Zn1 Zr1 (Pnma, #62) / PET-OMat-S (machine-learned potential) / mean atomic volume: 18.9 Å^3/atom [observed: Zn1 Zr1 (Pm-3m): volume = 18.56 Å³/atom (diffraction)]
Ag1 Ca1 Cu1 Si2 (I-4m2, #119) / AM05 / mean atomic volume: 17.2 Å^3/atom
N2 Na1 Ta1 (I-42d, #122) / LAK / mean atomic volume: 15.8 Å^3/atom
ordered Sn0.25Si0.25Ge0.5 (P-4m2, #115), P = 1 GPa / GFN1-xTB (tight binding) / mean atomic volume: 24.9 Å^3/atom
K4SSe (P4/mmm) / PET-MAD-S 1.6 (machine-learned potential) / mean atomic volume: 35.5 Å^3/atom
Al1 Bi1 O6 Zn2 (R3, #146), ε_biax = -1% in the (11-20) plane / GGA-PBEsol / mean atomic volume: 10.7 Å^3/atom
S2 Te4 W3 (P1, #1) / rVV10 / mean atomic volume: 24.4 Å^3/atom
Rh1 V1 (P4/mmm, #123) / HSE / mean atomic volume: 13.2 Å^3/atom [observed: volume = 13.58 Å³/atom (diffraction)]
Cd1 Se1 (P3121, #152) / GGA-PBEsol / mean atomic volume: 24.9 Å^3/atom [observed: Cd1 Se1 (P63mc): volume = 28.05 Å³/atom (diffraction)]
CsRb2AuC4N4 (Cc) / HISS+SOC (remark: doubtful: the cell isn't fully relaxed) / mean atomic volume: 23.7 Å^3/atom
Ga5 Mg1 (P-62m, #189) / SevenNet-0 (machine-learned potential) / mean atomic volume: 19.1 Å^3/atom
SbS2 (C2/m) / SevenNet-0+D3(BJ) (machine-learned potential) / mean atomic volume: 21.9 Å^3/atom
ordered CaAuAs0.25P0.75 (Imm2, #44) / optB88-vdW / mean atomic volume: 21.7 Å^3/atom
Ge1 Ni1 (P63/mmc, #194) / MS2 / mean atomic volume: 13.5 Å^3/atom [observed: Ge1 Ni1 (Pnma): volume = 13.40 Å³/atom (diffraction)]
LaScPd2Ga2 (P-3m1) / r²SCAN / mean atomic volume: 20.0 Å^3/atom
P2S3 (Pnma) / PET-OMat-S+D3(BJ) (machine-learned potential) / mean atomic volume: 19.7 Å^3/atom
Ca1 Ge2 Pd1 Rh1 (I-4m2, #119) / LAK / mean atomic volume: 19.0 Å^3/atom
Ga1 In1 N6 Sc4 (P2/m, #10) / GGA-PBEsol / mean atomic volume: 11.1 Å^3/atom
Nb2 W5 (R-3m, #166) / r2SCAN+SOC / mean atomic volume: 16.4 Å^3/atom
Ba1 Lu2 O4 (Cmcm, #63) / r2SCAN+rVV10 / mean atomic volume: 14.8 Å^3/atom
Al1 Cu2 Ti1 (P4/mmm, #123) / EAM (force field) / mean atomic volume: 14.6 Å^3/atom [observed: Al1 Cu2 Ti1 (Fm-3m): volume = 13.66 Å³/atom (diffraction)]
C1 O3 Sr1 (R3m, #160), +0.75% axial strain in the [0001] direction / LDA / mean atomic volume: 12.0 Å^3/atom [observed: unstrained C1 O3 Sr1 (Pnma): volume = 12.76 Å³/atom (diffraction)]
Na1 Se2 Tl1 (P-6m2, #187) / SCAN+rVV10 / mean atomic volume: 28.4 Å^3/atom
TaNbMoRh (P4mm) / optB88-vdW / mean atomic volume: 16.5 Å^3/atom